DFT results

crystal & symmetry & case & experiment & functional & remark & result \\
\hline
C$_{18}$H$_{14}$O$_{2}$S$_{2}$ & P$\bar{1}$ & at p = 1 GPa & C18H14O2S2 (P-1) at ambient pressure: volume = 10.94 Å³/atom (293 K, diffraction) & rVV10 & - & volume 9.6 Å³/atom \\
HgCdCu$_{4}$I$_{8}$ & Amm2 & - & - & SCAN+rVV10 & - & computed band gap 0.96 eV \\
Ga$_{3}$BP$_{4}$ & I$\bar{4}$2m & - & - & PBEsol+D3(BJ) & - & mean electron effective mass 0.32 m_e \\
GeSb2Se2Te2 & R-3m & at 1 GPa & - & DFT-PBEsol & - & volume 25.6 Å³/atom \\
PdNiInSn & P4mm & -3.6% uniaxial strain along [001] & - & DFT-HSE06 & - & density of states within about 0.2 eV of the Fermi level 0.255 states/eV per atom; mean Fermi velocity 9.545 10⁵ m/s \\
AlAg$_{2}$Ti & Fm$\bar{3}$m & - & - & HISS & - & volume 16.4 Å³/atom \\
Sc$_{4}$La$_{2}$As$_{2}$S & Cm & -2.4% equibiaxial strain in (001) & - & PET-OMat-S (machine-learned potential) & - & volume 23.5 Å³/atom \\
GeCl3 & R-3 & at 2 GPa & - & rev-vdW-DF2 & - & median energy of the optical transitions 7.992 eV \\
CH$_{3}$N$_{3}$O$_{2}$S & P$\bar{1}$ & uniaxially strained by +2% along [001] & - & rVV10 & doubtful & mean electron effective mass 4.75 m_e \\
Zn$_{2}$Hg$_{2}$MgTe$_{5}$ & Imm2 & - & - & DFT-r2SCAN & - & formation energy -0.50 eV/atom \\
SnMg$_{4}$SiO$_{8}$ & P3m1 & uniaxially strained by -2% along [1$\bar{1}$00] & - & DFT-r2SCAN & - & mean transverse strain 0.678 % \\
Sn$_{2}$Zn$_{2}$As$_{3}$P & C2 & - & - & vdW-DF-cx & doubtful: the gap is so narrow that the bands may be crossed or inverted & computed smallest direct gap 0.019 eV \\
LuSiO & R$\bar{3}$m & shear strain of +3.38% between the [11$\bar{2}$0] and [1$\bar{1}$00] directions & - & DFT-r2SCAN & - & computed band gap 0.71 eV \\
AgCu3Al3 & R3m & - & - & SOGGA & - & density of states within about 0.2 eV of the Fermi level 0.330 states/eV per atom \\
In$_{6}$AsSb$_{5}$ & Pmmm & - & - & PET-OMat-S (machine-learned potential) & - & formation energy 0.11 eV/atom \\
Ruddlesden-Popper barium orthostannate & - & at p = 3 GPa & - & DFT-HSE06 & - & computed smallest direct gap 5.023 eV; median energy of the optical transitions 10.77 eV \\
Ba2ScAuO6 & Fm-3m & - & - & MACE-MPA-0 (machine-learned potential) & - & formation energy -2.18 eV/atom \\
V4TiC5 & R-3m & +1% biaxial strain in the (0001) plane & - & DFT-r2SCAN & - & density of states within about 0.2 eV of the Fermi level 0.390 states/eV per atom; energy relative to the unstrained cell 3.772 meV/atom; mean in-plane stress, positive in tension 6.493 GPa \\
tristrontium aluminate (Sr$_{3}$Al$_{2}$O$_{6}$) & I4/mmm & - & Sr3Al2O6 (Pa-3): band gap = 6.3 eV & DFT-r2SCAN & - & computed smallest direct gap 2.710 eV \\
TiHf$_{3}$S$_{4}$Se$_{4}$ & P$\bar{3}$m1 & +1% equibiaxial strain in (0001) & - & vdW-DF-cx & doubtful: the gap is so narrow that the bands may be crossed or inverted & computed band gap 0.06 eV \\
SrFe2Se6 & P-31m & at 1.5 GPa & - & DFT-PBEsol & doubtful: the cells may differ in a second way, such as a distortion that only some of them made, so their differences needn't come from the stated change & density of states within about 0.2 eV of the Fermi level 0.629 states/eV per atom; spin polarisation near the Fermi level -45.02 %; largest spin moment on one atom 0.868 μB \\
Sm$_{4}$SbSe$_{3}$ & I4/mmm & -2% equibiaxial strain in (001) & - & DFT-r2SCAN & doubtful: the run may have ended in a false, metastable or unconverged electronic or spin state & net magnetic moment 2.87 μB/atom \\
Zn$_{3}$STe$_{2}$ & C222 & -2.25% equibiaxial strain in (001) & - & Stillinger-Weber (force field) & doubtful: it relaxed to a cell whose proportions differ from the given one's by over 8% & energy relative to the unstrained cell 7.061 meV/atom; mean in-plane stress, positive in tension -2.103 GPa \\
Na2ScInCl6 & R3 & +2.25% uniaxial strain along [1-100] & - & DFT-r2SCAN & - & computed band gap 2.81 eV \\